Crystal	Space group	Case	Functional	Remark	Calculated smallest direct gap [eV]	observed
ordered AlP0.8Sb0.2	No. 119	-	evGW0@r²SCAN	-	1.849	-
Cd3In3P3Se2S	No. 8	external pressure of 1 GPa	GLLB-SC	-	1.448	-
Ga4Al2Sb3As3	No. 115	-	DFT-HSE06	-	0.925	-
ordered In0.5Al0.5N	No. 122	-1% [001] uniaxial strain	DFT-HSE06	-	2.535	In0.5Al0.5N (alloy, wurtzite, P63mc): optical gap 2.56 eV (film, sputtered on sapphire, degenerate n-type 10^20-10^21 cm-3, Burstein-Moss shifted)
PbO	P63mc	-	DFT (LDA)	-	1.819	PbO (P4/nmm): smallest direct gap 2.84 eV (300 K, optical absorption)
Cu2InAlS3Se	No. 1	-	vdW-DF-cx	-	0.755	-
ZnMoO4	P2/c	-	optB86b-vdW	-	2.171	band gap 3.17 eV (powder, diffuse reflectance)
Ga7P4As3	No. 160	at the lattice parameters of Al7P4As3	EV93	-	1.506	-
m-HfO2	-	(010) biaxial strain, ε_∥ = +2%, ε_⊥ = 0	DD-PBE0	-	6.091	unstrained HfO2 (monoclinic, P21/c): smallest direct gap 5.61 eV (powder, 300 K, diffuse reflectance)
rock-salt ScN	-	(110) in-plane biaxial strain of -1.5%	DFT-r2SCAN	-	1.158	unstrained ScN (rock-salt, Fm-3m): smallest direct gap 2.1 eV
In3AlAs3Sb	No. 25	-	sX-LDA	doubtful: the gap is so narrow that the bands may be crossed or inverted	0.153	-
In5Ga2P7	No. 119	at the lattice parameters of In5Ga2As7	AK13	-	1.133	-